DFT results

[PBEsol] quartz-type germanium dioxide: average volume per atom = 13.6 Å3/atom; vs measured: volume = 13.53 Å³/atom (diffraction)
[PBE] dhcp cobalt: density of electronic states g(E) within roughly 0.2 eV on either side of the Fermi level = 0.900 states/eV per atom, average electron speed at the Fermi level = 3.256 10⁵ m/s, spin polarization near the Fermi level = -66.14 %, maximum spin magnetic moment on a single atom = 1.630 Bohr magnetons; vs measured: Co (phase not stated): ordered moment = 1.71 μB (for Co, net of 3d and 4s parts, neutron diffraction)